First-principles data

Crystal	Symmetry	Case	Method	Remark	Result	experiment
PtNiGe<sub>2</sub>	Pmn2<sub>1</sub>	-	PET-OMat-S (machine-learned potential)	-	volume per atom 15.5 A^3/atom	-
InBAlN<sub>3</sub>	P2<sub>1</sub>	-	GGA-PBEsol	-	a 5.317 Å; b 4.837 Å; length of lattice vector c 5.321 Å; theoretical density 5.445 g/cm3; mean nearest-neighbor separation 1.731 Å; angle between the a and c axes of the conventional cell 119.8 degrees	-
ordered GeS<sub>0.25</sub>Se<sub>0.5</sub>Te<sub>0.25</sub>	Pm	-	rev-vdW-DF2	-	a 4.450 Å; b 3.920 Å; length of lattice vector c 11.07 Å; theoretical density 5.231 g/cm3; mean nearest-neighbor separation 2.559 Å; angle between the a and c axes of the conventional cell 90.63 degrees	-
BiAlO3	I4/mcm	-	GGA-PBE	-	directionally averaged hole effective mass (harmonic mean) 1.484 m_e	-
ordered Cs<sub>0.5</sub>Rb<sub>1.5</sub>Se<sub>3</sub>	Cm	under biaxial strain of -4.5% in the (001) plane	GGA-PBEsol	-	directionally averaged hole effective mass (harmonic mean) 1.338 m_e; strain energy per atom 14.89 meV per atom; half-trace of the in-plane stress tensor (compression negative) -1.571 GPa	-
ScVMo2	P2/m	-	GGA-PBEsol	-	N(E) within ~0.2 eV of E<sub>F</sub> 1.003 states/eV per atom; average band velocity magnitude at E<sub>F</sub> 3.812 10⁵ m/s	-
tin monocarbide (SnC)	P6<sub>3</sub>mc	-	GGA-PBEsol	-	theoretical direct band gap 0.887 eV	-
Ge3Si11	R3m	-	revTPSS	-	volume per atom 20.7 A^3/atom	-
Mg<sub>2</sub>Cd<sub>2</sub>Zn<sub>3</sub>Se<sub>7</sub>	R3m	-	RPBE	-	volume per atom 27.3 A^3/atom	-
caesium chloride (CsCl)	Pm-3m	at the lattice parameters of CsBr	HSE06@PBE	-	theoretical direct band gap 5.766 eV	unstrained CsCl (CsCl type, Pm-3m): band gap 8.3 eV (mostly low-temperature values)
hexagonal lithium iodate	-	-	HSE06 hybrid DFT	-	theoretical band-gap energy 4.67 eV	band gap 4.37 eV (298 K)
WMoN2	P-3m1	+3% uniaxial strain along [0001], other dimensions held	GGA-PBE	-	N(E) within ~0.2 eV of E<sub>F</sub> 0.492 states/eV per atom; average band velocity magnitude at E<sub>F</sub> 6.831 10⁵ m/s; strain energy per atom 20.71 meV per atom; uniaxial stress σ (positive in tension) 21.79 GPa	-
Ta3Cr3N4	P4mm	-	GGA-PBEsol	doubtful	theoretical density 12.11 g/cm3; mean nearest-neighbor separation 2.042 Å; a 2.969 Å; length of lattice vector c 11.75 Å; average distance from the Cr site to its first coordination shell 2.064 Å	-
ordered Ge<sub>0.25</sub>Si<sub>0.75</sub>O<sub>2</sub>	Pmmm	-	GGA-PBEsol	-	volume per atom 8.2 A^3/atom	-
ordered NiSi<sub>0.75</sub>Ge<sub>0.25</sub>	Pm	[100] axis strained uniaxially by +1%	GFN1-xTB (tight binding)	doubtful: it relaxed to a cell whose proportions differ from the given one's by over 8%	volume per atom 13.8 A^3/atom	-
Nb<sub>3</sub>WMo<sub>3</sub>	R3m	-	PET-OMAD-S (machine-learned potential)	-	softest optical mode frequency at q = 0 (negative if unstable) 38.21 1/cm	-
ordered PbZr<sub>0.5</sub>Ti<sub>0.5</sub>O<sub>3</sub>	P4/mmm	-	PBEsol+U	-	directionally averaged hole effective mass (harmonic mean) 0.431 m_e	-
ordered Sr<sub>0.5</sub>Ca<sub>0.5</sub>TiO<sub>3</sub>	Imm2	-	DFT-LDA	-	theoretical density 4.756 g/cm3; mean nearest-neighbor separation 2.014 Å; a 5.405 Å; b 7.595 Å; length of lattice vector c 5.433 Å; ⟨d⟩ from the Ti site to its 6 NNs 1.936 Å	-
GaSe	-	sheet	DFT-LDA	-	theoretical direct band gap 2.287 eV	-
ordered Sn<sub>0.0625</sub>Ge<sub>0.1875</sub>Si<sub>0.75</sub>	Cm	under biaxial strain of +2.4% in the (100) plane	GGA-PBEsol	-	a 16.98 Å; b 4.015 Å; length of lattice vector c 13.31 Å; theoretical density 3.184 g/cm3; mean nearest-neighbor separation 2.392 Å; shortest Ge–neighbor distance in the first coordination shell 2.395 Å	-
W<sub>2</sub>MoReSe<sub>8</sub>	P3m1	-	LAK	-	total magnetic moment per atom 0.08 Bohr magnetons per atom	-
Ga2AlB2N5	Imm2	-3.6% biaxial strain in the (001) plane, other dimensions held	rVV10	-	theoretical direct band gap 3.180 eV	-
CuTe<sub>2</sub>I	P2<sub>1</sub>/c	-	HSE06 hybrid DFT	-	theoretical band-gap energy 1.52 eV	optical gap 1.2 eV (single crystal, 298 K, spectral reflectance)
beta-trisilicon tetranitride	P6<sub>3</sub>/m	-	GGA-PBE	-	volume per atom 10.7 A^3/atom	volume 10.39 Å³/atom (200 K, diffraction)
Cs<sub>2</sub>BaPbCl<sub>6</sub>	P4/mmm	pressurized to 4 GPa	HSE06@PBE	-	theoretical band-gap energy 3.08 eV	-
PtTi<sub>3</sub>GeSi<sub>3</sub>	Pm	at the lattice parameters of PtNi<sub>3</sub>GeSi<sub>3</sub>	r2SCAN meta-GGA	-	electronic DOS g(E<sub>F</sub>) 0.706 states/eV per atom	-
Hf<sub>3</sub>SiO<sub>8</sub>	Immm	under biaxial strain of -1.5% in the (100) plane	r2SCAN meta-GGA	-	volume per atom 11.0 A^3/atom	-
NbSe2F	Amm2	at 2 GPa	MACE-MPA-0 (machine-learned potential)	-	volume per atom 26.4 A^3/atom	-
NaGeI<sub>3</sub>	Pm-3m	-	TPSS	-	average electron effective mass 0.08 m_e	-
ordered Cd<sub>0.5</sub>Zn<sub>0.5</sub>S<sub>0.5</sub>Se<sub>0.5</sub>	P3m1	-	GLLB-SC	-	average electron effective mass 0.14 m_e	-
romarchite (tin(II) oxide)	-	under biaxial strain of +3.6% in the (001) plane	AM05+SOC	-	theoretical band-gap energy 0.50 eV	unstrained SnO (P4/nmm): band gap 0.7 eV (indirect, approximate)
YSc<sub>3</sub>AlN<sub>5</sub>	R3m	-	PET-MAD-S 1.6 (machine-learned potential)	-	softest optical mode frequency at q = 0 (negative if unstable) 111.0 1/cm	-